1. Sc2Rh5P2 (space group P4/mmm), (101) surface, ending in P over half a plane of Rh and ScRh: r2SCAN meta-GGA work function 4.7 eV
2. tetragonal Sn3PtBa (001) (space group I4mm, #107), top layer half a plane of Ba, then Pt: r2SCAN meta-GGA work function 1.7 eV
3. YOF (space group R-3m), Si migration by the vacancy mechanism, rhombohedral, on Y's site, paired with a vacancy of Y, charge -2: HSE06 hybrid DFT migration barrier (within the (0 0 1) plane) 2.77 eV, top of the highest hop in which the guest moves 2.11 eV
4. cubic Be3ZnSe4 (space group P-43m, #215), substitutional Fe impurity at the Zn site: r2SCAN with HSE06 band edges (remark: further charges may be stable) zero phonon line (hole capture at charge -1) 2.59 eV, relaxation energy (hole capture at charge -1) 0.15 eV, emission peak if radiative (hole capture at charge -1) 2.44 eV, emission width at 300 K (hole capture at charge -1) 0.21 eV
5. Aurivillius-phase Ta2Bi2SrO9 (space group Cmc2_1, #36), substitutional N impurity at the O site, 8b (0.16 0.32 0.48), allowed μ_i giving the lowest defect E_form: r2SCAN with HSE06 band edges (remark: further charges may be stable) formation energy with Fermi level in mid gap 3.39 eV
6. 4H-SiC (space group P63mc), Mg on Si's site next to O on C's site: r2SCAN meta-GGA lowest energy found relative to the nearest pair (charge 0, 3.61 Å apart) 1.93 eV
7. diamond cubic Si (space group Fd-3m), Au on Si's site next to interstitial vanadium (V, which isn't a vacancy): r2SCAN meta-GGA transition level above valence band (+2/+1) -0.13 eV, transition level above valence band (+1/0) 0.13 eV, transition level above valence band (0/-1) 0.58 eV
8. orthorhombic Bi2O2S (010) (space group Pnnm, #58), top layer half a plane of S, then Bi, from the bulk band edges: r2SCAN meta-GGA electron affinity 4.5 eV
9. β-Ga2O3, substitutional Sn impurity at the Ga site next to a substitutional Li impurity at the Ga site: PBE0 transition level above valence band (+2/+1) 1.18 eV, transition level above valence band (+1/0) 1.38 eV, transition level above valence band (0/-1) 1.57 eV
10. monoclinic NbMg2N3 (space group C2/c, #15), vacant N site, Wyck. 8f, x/a = 0.16, y/b = 0.43, z/c = 0.07: DD-RSH-CAM (remark: further charges may be stable) transition level above valence band (+3/+2) 0.71 eV, transition level below conduction band (+3/+2) 2.09 eV, transition level above valence band (+2/+1) 1.22 eV, transition level below conduction band (+2/+1) 1.58 eV
11. orthorhombic ordered Hg0.5Cd0.5S (010) (space group Pna2_1, #33), top layer HgCdS2, then HgCdS2, from the bulk band edges: HSE06 hybrid DFT electron affinity 4.9 eV
12. L12 Fe3Ge: r2SCAN meta-GGA volume 12 Å³/atom [experiment: Fe3Ge (P63/mmc): volume 12.21 Å³/atom (diffraction)]
13. LiErO2 (space group I41/amd), (001) surface, ending in O over LiEr: r2SCAN meta-GGA (remark: 4f levels left out) filled surface states above valence top 0.43 eV, empty surface states below conduction bottom 1.32 eV, tensile surface stress averaged over directions 0.7 N/m
14. rhombohedral In6TeO12 (0001) (space group R-3, #148), top layer 3 O, then 3 O and 3 In, from the bulk band edges: r2SCAN meta-GGA ionization potential 7.4 eV
15. trigonal Zn2Cu2Ca3As4 (space group P-3m1, #164), interstitial H atom, in the growth regime where the defect forms most readily: r2SCAN with HSE06 band edges formation energy with Fermi level at valence band top (charge +1) 1.95 eV, formation energy with Fermi level at valence band top (charge 0) 1.25 eV, formation energy with Fermi level at valence band top (charge -1) 1.26 eV
16. monoclinic ScSr2SbO6 (space group P2_1/c, #14), substitutional F impurity at the O site, Wyckoff position 4e (0.2, 0.01, 0.26), at the chemical potential limit most favorable to the defect: r2SCAN with HSE06 band edges formation energy with Fermi level in mid gap 0.74 eV
17. monoclinic BiHSe2O6 (space group Cc, #9): r2SCAN+rVV10 with HSE06 band edges (remark: only lower bounds) n type limit below conduction band 2.23 eV
18. K2GeAs2 (space group Ibam), Ge vacancy, in the growth that favours it most: r2SCAN+rVV10 with HSE06 band edges formation energy with Fermi level at valence band top (charge +2) 0.86 eV, formation energy with Fermi level at valence band top (charge +1) 0.89 eV, formation energy with Fermi level at valence band top (charge 0) 1.24 eV, formation energy with Fermi level at valence band top (charge -1) 2.88 eV, formation energy with Fermi level at valence band top (charge -2) 4.52 eV, formation energy with Fermi level at valence band top (charge -3) 6.03 eV
19. orthorhombic InPdCa (space group Pnma, #62), Cu at infinite dilution: r2SCAN meta-GGA (remark: it replaces Pd; with a chemical potential of -1.14 eV for the replaced atom) heat of solution from its element 0.08 eV
20. Zr8C2N (space group C2/m): r2SCAN meta-GGA volume 18 Å³/atom
21. V0.9Ti0.1O2 (space group Pnma, #62), disordered solid solution: r2SCAN+U mixing energy -19.0 meV/atom, interaction parameter -0.634 eV per shared site, net spin moment 0.30 μB/atom, density 4.23 g/cm³, volume above Vegard's law 0.5 %
22. rhombohedral CaSrTeSe (space group R3m, #160), substitutional Li impurity at the Sr site: r2SCAN+rVV10 with HSE06 band edges (remark: further charges may be stable) zero phonon line (electron capture at charge 0) 2.04 eV
23. rhombohedral BaAl2O7B2 (0001) (space group R32, #155), top layer half a plane of Ba, then O3B: r2SCAN meta-GGA surface energy 0.8 J/m2
24. cubic Tc7U4Ge6 (100) (space group Im-3m, #229), top layer half a plane of U4Tc2, then Ge: r2SCAN meta-GGA tensile surface stress averaged over directions 1.0 N/m
25. Ga3AlN4 (space group Cm), N migration by the vacancy mechanism, charge: -3, path: the easiest: r2SCAN on a learned potential's paths migration barrier 2.69 eV
26. tetragonal ordered MgTe0.5Se0.5 (space group I-42d, #122), vacant Se site: HSE06 hybrid DFT transition level above valence band (+2/0) 1.62 eV, transition level below conduction band (+2/0) 1.65 eV, transition level above valence band (0/-1) 3.10 eV, transition level below conduction band (0/-1) 0.17 eV
27. orthorhombic Ga2SrO4 (010) (space group Ama2, #40), top layer Ga2O2, then O, from the bulk band edges: HSE06 hybrid DFT electron affinity 3.5 eV
28. orthorhombic Sn2Rh (001) (space group Cmce, #64), top layer half a plane of Sn, then Sn: r2SCAN meta-GGA tensile surface stress averaged over directions -0.1 N/m
29. Y2(CN2)3 (space group R-3c), N vacancy: r2SCAN with HSE06 band edges unpaired electrons (charge +1) 0.00, unpaired electrons (charge 0) 1, unpaired electrons (charge -1) 2, unpaired electrons (charge -2) 1, unpaired electrons (charge -3) 0.00
30. ZrW2O8 (space group P213), Cl on O's site, site 4a at 0.48 0.48 0.48: r2SCAN with HSE06 band edges (remark: further charges may be stable) zero phonon line (hole capture at charge 0) 3.88 eV, relaxation energy (hole capture at charge 0) 0.81 eV, mean phonon energy (hole capture at charge 0) 99 meV, lower bound on the Huang Rhys factor (hole capture at charge 0) 8.2, classical barrier to nonradiative capture (hole capture at charge 0) 2.92 eV, emission peak if radiative (hole capture at charge 0) 3.08 eV
31. Bi2GeO5 (space group Cmc21), Ge on Bi's site: r2SCAN with HSE06 band edges zero phonon line (hole capture at charge -1) 1.99 eV, relaxation energy (hole capture at charge -1) 1.24 eV, mean phonon energy (hole capture at charge -1) 44 meV, lower bound on the Huang Rhys factor (hole capture at charge -1) 27.9, classical barrier to nonradiative capture (hole capture at charge -1) 0.11 eV, emission peak if radiative (hole capture at charge -1) 0.75 eV
32. clinopyroxene MgGeO3 (space group C2/c), Li on Mg's site, site 4e at 0 0.73 0.25: r2SCAN with HSE06 band edges (remark: further charges may be stable) zero phonon line (electron capture at charge 0) 3.14 eV, relaxation energy (electron capture at charge 0) 1.23 eV, mean phonon energy (electron capture at charge 0) 65 meV, lower bound on the Huang Rhys factor (electron capture at charge 0) 19.0, classical barrier to nonradiative capture (electron capture at charge 0) 0.74 eV, emission peak if radiative (electron capture at charge 0) 1.91 eV